Computed values

CGeSi$_2$ [P-4m2, #115], pressurized to 7.5 GPa by PBEsol -> DOS within ~0.2 eV of E$_F$ 0.225 states/eV per atom, average v$_F$ 5.826 10⁵ m/s, Drude plasma energy ħω_p averaged over directions 4.059 eV, Drude plasma frequency for light polarized in the basal plane 4.512 eV, Drude plasma energy ħω_p along the c axis 2.954 eV, ρ$_{0λ}$ averaged over transport directions 19.61 10⁻¹⁶ Ω m²
CsI$_2$O$_6$Rb [Pm, #6] by HSE06 -> average volume per atom 20 Å³/atom
IrSiTa [F-43m, #216], (001) plane strained biaxially by -2.25% by BLYP -> average volume per atom 18 Å³/atom [experiment: unstrained IrSiTa (Pnma): volume = 14.64 Å³/atom (diffraction)]
ScGa4N5 [I-4m2] by r²SCAN (remark: without LO-TO splitting) -> highest Γ-point phonon frequency 733 cm-1
GaO$_6$Y$_3$ [Cmc2$_1$, #36], pressurized to 12 GPa by SevenNet-l3i5 (machine-learned potential) (remark: without LO-TO splitting) -> highest Γ-point phonon frequency 675 cm-1
S$_4$Se$_2$Sn$_2$Zr [Cm, #8], biaxially strained by +1.5% in the (010) plane, cell otherwise fixed by LDA -> strain energy 2.612 meV per atom, mean in-plane normal stress in the tension-positive convention 1.166 GPa
MoSi$_2$Zr [Pmm2, #25] by PBEsol+DMFT -> largest paramagnetic-state d-shell local moment at long times 0.035 Bohr magnetons, largest unscreened (instantaneous) d-shell local moment 1.738 Bohr magnetons
RbRhSe2 [R3m] by PBEsol -> elastic Debye temperature θ$_D$ 255.4 K
MgCuP [P4/nmm] by LDA -> energy relative to the F-43m phase -71.58 meV per atom
NbPt$_4$V$_3$ [I4/mmm, #139] by r²SCAN -> enthalpy of formation -0.6 eV atom⁻¹
AlAs$_4$NSb$_4$ [I-4, #82] by MACE-MPA-0 (machine-learned potential) (remark: doubtful: it relaxed to a cell whose proportions differ from the given one's by over 8%) -> average volume per atom 27 Å³/atom
MoNi6Zn [P4/mmm] by PBEsol (remark: doubtful: the average over energy may be far from the value at the Fermi level itself, and can even change the other way) -> DOS within ~0.2 eV of E$_F$ 0.403 states/eV per atom
AlS$_4$W [Cmmm, #65] by optB88-vdW -> calculated band gap E$_g$ 0.0 eV
NbV$_4$Zr [F-43m, #216], +1% strain applied along the [111] axis by optPBE-vdW -> DOS within ~0.2 eV of E$_F$ 1.794 states/eV per atom, strain energy 0.158 meV per atom, σ (uniaxial, tension positive) 0.346 GPa
Cu$_2$Se$_2$SiTe$_2$Zn [Fmm2, #42], +2% strain applied along the [001] axis by HSE06 -> calculated E$_g$^dir 1.049 eV, strain energy 1.476 meV per atom, σ (uniaxial, tension positive) 1.010 GPa
Ga5Sn [Cmmm] by PET-OMAD-S (machine-learned potential) -> G$_{VRH}$ 3.90 GPa, polycrystalline Young's modulus (Hill) 11.41 GPa, Poisson's ratio (Hill) 0.464, longitudinal wave velocity of the polycrystalline aggregate 2.931 km/s, speed of sound (shear waves, polycrystal) 0.764 km/s, elastic Debye temperature θ$_D$ 96.67 K
NbIr3Si4 [R3] by MACE-MPA-0 (machine-learned potential) -> C$_{44}$ 68.42 GPa, Poisson's ratio (Hill) 0.342, longitudinal wave velocity of the polycrystalline aggregate 5.154 km/s, speed of sound (shear waves, polycrystal) 2.525 km/s, elastic Debye temperature θ$_D$ 351.7 K
Cu$_7$Si [Fm-3m, #225] by HSE06 -> average volume per atom 12 Å³/atom
CaNi3Al2 [P6/mmm] by LDA -> enthalpy of formation -0.5 eV atom⁻¹
SiP [R-3m], +2% biaxial strain in the (0001) plane, other dimensions held by rev-vdW-DF2 -> strain energy 9.763 meV per atom, mean in-plane normal stress in the tension-positive convention 3.702 GPa
C$_2$LaNY$_2$ [P-3m1, #164], biaxially strained by +2% in the (0001) plane, cell otherwise fixed by r²SCAN -> DOS within ~0.2 eV of E$_F$ 1.038 states/eV per atom, strain energy 11.92 meV per atom, mean in-plane normal stress in the tension-positive convention 5.337 GPa
MnSbSnSr [Cmcm, #63] by r²SCAN -> DOS within ~0.4 eV of E$_F$ 0.435 states/eV per atom, DOS spin polarization near E$_F$ -9.39 %, highest phonon frequency at q = 0 for the cell used in the calculation 194.5 cm-1, largest on-site spin moment 4.179 Bohr magnetons
AuMgPdY [F-43m, #216] by r²SCAN -> average volume per atom 20 Å³/atom
C$_2$GaMo$_4$Zn [P-6m2, #187] by PBEsol -> enthalpy of formation -0.1 eV atom⁻¹